Computed values

[GGA-PBEsol] ordered W0.6Mo0.4N (space group Cm), under biaxial strain of -1% in the (100) plane: cell volume per atom = 9.9 Å^3/atom
[GGA-PBE] ordered Hf0.5Zr0.5N (space group P-6m2), under biaxial strain of +1.5% in the (0001) plane: cell volume per atom = 12.2 Å^3/atom
[GGA-PBEsol] rock-salt InN (space group Fm-3m), uniaxial [001] strain of +0.8%: cell volume per atom = 12.9 Å^3/atom [measured: unstrained InN (P63mc): volume = 15.39 Å³/atom (diffraction)]
[r2SCAN+rVV10] SnPbS2 (space group P3m1): cell volume per atom = 31.3 Å^3/atom